First-principles data

Formula & Symmetry & Case & observed & Functional & Remark & Result \\
\hline
Ca2 P1 Sb2 Sc2 & I4/mmm & (100) surface, 12.1 Å film & - & hybrid DFT (HSE06) & doubtful: it includes the strain energy of another functional's geometry & surface energy 0.62 J/m² \\
Fe3Co4NiB4 & Amm2 & Cu substituting for Co (next to 4 B, 2 Co and 9 Fe), 1 in 12 & - & DFT (r2SCAN) & - & substitution energy 0.94 eV \\
Ir4 P1 Sb3 Sc1 Ta2 Y1 & Pm & - & - & hybrid DFT (HSE06) & - & density 11.48 g/cm³; mean distance to the nearest neighbour 2.585 Å; lattice constant a 6.237 Å; lattice constant b 4.370 Å; lattice constant c 8.811 Å; β of the conventional cell 90.80 ° \\
Al1 Cl1 S1 & - & neutral V$_\text{S}$ in a sheet, 36-atom cell & - & DFT (r2SCAN) & - & height between the outermost atoms 3.099 Å; mean outward shift of the defect site's first shell of neighbours -0.170 Å; largest shift of a host atom 0.215 Å \\
Fe1 Si2 Zr2 & P4/mbm & (100) surface, 9.2 Å film & - & DFT (r2SCAN) & - & density of states within about 0.2 eV of the Fermi level 0.646 states/eV per atom \\
Ca1 In2 Pt4 Y1 & P-6m2 & (11-20) surface, 4.5 Å film & - & HSE12 & doubtful: it includes the strain energy of another functional's geometry & surface energy 1.17 J/m² \\
Ba1 Mg2 Sb2 & C2/c & neutral Mg$_\text{Sb}$, 40-atom cell & - & hybrid DFT (HSE06) & - & computed widest gap near the Fermi level 0.506 eV; computed gap between filled and empty levels 0.506 eV; net spin moment of the cell 1 μB; largest spin moment on one atom 0.052 μB \\
lanthanum diselenide (LaSe$_2$) & Immm & (100) surface, 8.6 Å film & - & DFT-PBEsol & - & ionization energy 4.71 eV \\
Hf2WIrO8 & Cmm2 & - & - & DFT-PBEsol & - & elastic Debye temperature 446.5 K \\
Hf1 Se1 Te7 Zr3 & Pm & Bi$_\text{Te}$ (site 5 of 7), 1 in 14 & - & HSE06+D3(BJ) & - & density of states within about 0.4 eV of the Fermi level 0.196 states/eV per atom \\
germanium (Ge) & - & - & Poisson's ratio 0.278 (cubic), longitudinal speed of sound 5.18 km/s (293 K), transverse speed of sound 3.207 km/s (cubic, 0 K), Debye temperature 374 K (diamond, 300 K) & DFT (LDA) & - & Poisson's ratio (Hill average) 0.222; longitudinal speed of sound in a polycrystal 5.056 km/s; transverse speed of sound in a polycrystal 3.023 km/s; elastic Debye temperature 352.1 K \\
Al1 Cl6 Co1 & C2 & sheet, 1 layer & - & HISS & - & computed band gap 4.30 eV \\
14H-PbI2 & P3m1 & sheet, 2 layers & PbI2 (R-3m): band gap 2.8 eV (film, 2 layers, scanning tunnelling spectroscopy) & hybrid DFT (HSE06) & - & computed band gap 3.18 eV \\
Pt2 Ta1 & Immm & - & - & BLYP & - & density of states within about 0.2 eV of the Fermi level 0.537 states/eV per atom; mean Fermi velocity 6.056 10⁵ m/s \\
Ag3 Pd5 & Amm2 & - & - & DFT (r2SCAN) & - & density 11.31 g/cm³; mean distance to the nearest neighbour 2.768 Å; lattice constant a 2.799 Å; lattice constant b 15.98 Å; lattice constant c 5.618 Å; mean distance from Pd to its 12 nearest neighbours 2.806 Å \\
Al1 Ga2 Pd4 Sc1 & R-3m & (10-10) surface, 6.3 Å film & - & DFT (r2SCAN) & - & surface energy 1.43 J/m² \\
Ti12CuNi3 & I4/mmm & - & - & EAM (force field) & - & volume 16.0 Å³ per atom \\
Ca2 Hf1 Sb4 Zr1 & P2/m & neutral Sb$_\text{Hf}$, 32-atom cell & - & DFT-PBEsol & - & density of states within about 0.4 eV of the Fermi level 0.268 states/eV per atom \\
Br6 Cs2 Ir1 Li1 & P-3m1 & - & - & DFT-PBEsol & - & elastic constant C33 22.65 GPa; elastic constant C44 2.43 GPa; Poisson's ratio (Hill average) 0.287 \\
Ge2 Hf1 Ta2 Ti1 & I4mm & (100) surface, 5.7 Å film & - & mBEEF & - & density of states within about 0.2 eV of the Fermi level 1.114 states/eV per atom \\
Fe3CoPd2Ni6 & Pm & Cu substituting for Fe (next to 9 Ni and 3 Pd), 1 in 6 & - & DFT (r2SCAN) & - & density of states within about 0.4 eV of the Fermi level 0.620 states/eV per atom; spin polarisation near the Fermi level -52.98 %; net spin moment of the cell 28.69 μB; largest spin moment on one atom 3.260 μB \\
In2 N3 Sc1 & P-3m1 & Ti$_\text{Sc}$, 1 in 4 & - & r²SCAN+D3(BJ) & - & substitution energy 1.76 eV \\
HfSn2PtSe8 & Cm & sheet, 1 layer & - & HSE06+D3 & - & cleavage energy 0.22 J/m² \\
Co1 Si2 Ti2 & P4/mbm & neutral V$_\text{Ti}$, 30-atom cell, from the pure elements & - & DFT (r2SCAN) & - & formation energy 3.22 eV \\